First-principles data

We ran r2SCAN on TiPdPtZn (F-43m) and found that its formation energy is -0.75 eV/atom.
We ran r2SCAN on the copper iron indium sulfide Cu2FeInS4 (No. 121) and found that its net magnetic moment is 0.00 μB/atom.
We ran r2SCAN on Ba3Au4 (Immm) and found that its interband ε2 (0.5 eV) is 28, its interband ε2 (0.75 eV) is 14, its interband ε2 (1 eV) is 13, its interband ε2 (1.25 eV) is 16, its interband ε2 (1.5 eV) is 19 and its interband ε2 (2 eV) is 9.4.
We ran r2SCAN on BaY2Ag3 intermetallic (No. 123) and found that its colour CIELAB (L*) is 65, its colour CIELAB (a*) is -3, its colour CIELAB (b*) is -7 and its colour CIELAB (C*) is 8.
When the potassium zinc arsenide K4ZnAs2 (No. 166) is calculated with r2SCAN+rVV10 shifted to the HSE06 gap, the calculated onset above band gap is 0.73 eV, the onset of direct absorption at 10 per μm is 2.72 eV, the direct absorption at 589 nm is 0.51 per μm and the efficiency of an ideal solar cell 0.5 μm thick by direct absorption is 14.7 %.
When PbCuScSe2S (No. 63) is calculated with r2SCAN, the formation energy is -1.14 eV/atom.
We ran r2SCAN on GdScGe (I4/mmm) and found that its magnetisation is 1.33 T and its spin polarisation at Fermi level is 62 %. In the lab, it shows a saturation moment per atom of 2.333 μB (approximate).
When the zirconium osmium phosphide ZrOsP (No. 62) is calculated with r2SCAN, the shear modulus is 124 GPa, the Young's modulus is 317 GPa, the Poisson ratio is 0.28, the density is 11.3 g/cm³, the hydrostatic bulk modulus is 241 GPa and the universal anisotropy index is 0.09.